First-principles data

compound  symmetry  system  theory  remark  result  expt.
ZnBaOSe  No. 156  -  mTASK  doubtful  reciprocal of the direction-averaged inverse hole effective mass 0.458 m₀  -
CS2  No. 167  at 2 GPa  r2SCAN+D3(BJ)  without LO-TO splitting  maximum zone-center phonon frequency (no LO-TO splitting) 1592 1/cm  CS2 (Cmce) at ambient pressure: highest zone-centre phonon 1530 cm⁻¹ (ATR infrared)